Calculated properties

## HgZn4S3Se2 [Imm2]
RS-DDH results
calculated smallest valence-to-conduction band gap at the same k-point: 1.887 eV

## ordered Sn0.1Ge0.1Si0.8 [Imm2, no. 44]
HSE06 results
a: 3.929 angstrom
unit cell dimension b: 3.929 angstrom
lattice parameter c: 27.92 angstrom
D_calc: 3.205 g/cc
mean distance to the closest neighbouring atom: 2.389 angstrom
shortest Ge–X distance (X in the first shell): 2.406 angstrom

## Sc3RhNi2Ge3 [Amm2, no. 38]
PBEsol results
calculated bandgap energy: 0.00 eV

## RaMnTeO6 [P312], at 6 GPa
r2SCAN results
maximum site-projected spin moment: 2.793 μ_B

## ErNiGa5 [P4/mmm, no. 123], keeping the ScNiGa5 lattice
r2SCAN results
bulk modulus B: 113 GPa

## In8Al2As8BiSb [Pm, no. 6]
r2SCAN results
E_form: -0.35 eV/atom

## carbon diselenide [Pbcn, no. 60]
MS0 results
calculated smallest valence-to-conduction band gap at the same k-point: 2.360 eV

## 2H-tantalum disulphide [P6_3/mmc, no. 194]
OFR2 results
calculated bandgap energy: 0.00 eV

## C6H12N2PdS4 [P-1, no. 2], P = 3 GPa
PET-OMat-S+D3(BJ) (machine-learned potential) results
cell volume per atom: 9.5 Å³/atom

## HfV3S5Te3 [P3m1, no. 156]
SCAN+rVV10 results
remark: doubtful: it includes the strain energy of another functional's geometry
E_form: -0.87 eV/atom

## C8H8BrNSe2 [P21], at 2 GPa
r2SCAN+D3(BJ) results
calculated smallest valence-to-conduction band gap at the same k-point: 1.638 eV

## PtFe6Ni7 [P4/mmm]
PET-OMat-S (machine-learned potential) results
bulk modulus B: 184 GPa

## Hf2RuAl3 [P63/mmc], +2.4% uniaxial strain along [11-20]
LDA results
electronic density of states near the Fermi level (within about 0.4 eV): 0.789 states/eV per atom

## NaFe2Sb2 [I4/mmm, no. 139]
PET-OMat-S (machine-learned potential) results
cell volume per atom: 21.2 Å³/atom

## C18H14O2S2 [P-1, no. 2], P = 4 GPa
r2SCAN+D3(BJ) results
cell volume per atom: 8.6 Å³/atom
measured: C18H14O2S2 (P-1) at ambient pressure: volume 10.94 Å³/atom (293 K, diffraction)

## WNiP [P-62m, no. 189]
PBEsol+DMFT results
largest local d moment surviving at long times in the paramagnet: 0.042 μ_B
maximum short-time (τ = 0) d-shell moment: 0.990 μ_B
mass enhancement m*/m: 1.079

## CdBe4S2Se3 [Imm2, no. 44]
PET-OMAD-S (machine-learned potential) results
bulk modulus B: 76 GPa

## ZnCdSb8 [P-1]
PBEsol results
remark: doubtful
electronic density of states near the Fermi level (within about 0.2 eV): 0.277 states/eV per atom

## Hf8NiPd [P4/mmm, no. 123], ε_[110] = -2%, uniaxial
r2SCAN results
mean lateral strain ε_lat: 0.786 %

## SmNiRuGe2 [I-4m2, no. 119], P = 1.5 GPa
PBEsol+U results
electronic density of states near the Fermi level (within about 0.2 eV): 0.549 states/eV per atom
spin polarisation in the vicinity of the Fermi level: 26.30 %
maximum site-projected spin moment: 5.641 μ_B

## Al2SSe2 [Cc, no. 9], ε_[001] = +1%, uniaxial
PBEsol results
cell volume per atom: 23.7 Å³/atom

## Cu3BS4 [I-42m, no. 121]
HSE06 results
E_form: -0.31 eV/atom

## Sc2HfNiCu2Al3 [Amm2, no. 38]
r2SCAN results
a: 3.510 angstrom
unit cell dimension b: 11.98 angstrom
lattice parameter c: 6.885 angstrom
D_calc: 6.139 g/cc
mean distance to the closest neighbouring atom: 2.579 angstrom

## Sr5LaN4 [C2/m], +0.5% biaxial strain in the (100) plane
r2SCAN results
maximum distance from Sr to its first-shell neighbors: 2.780 angstrom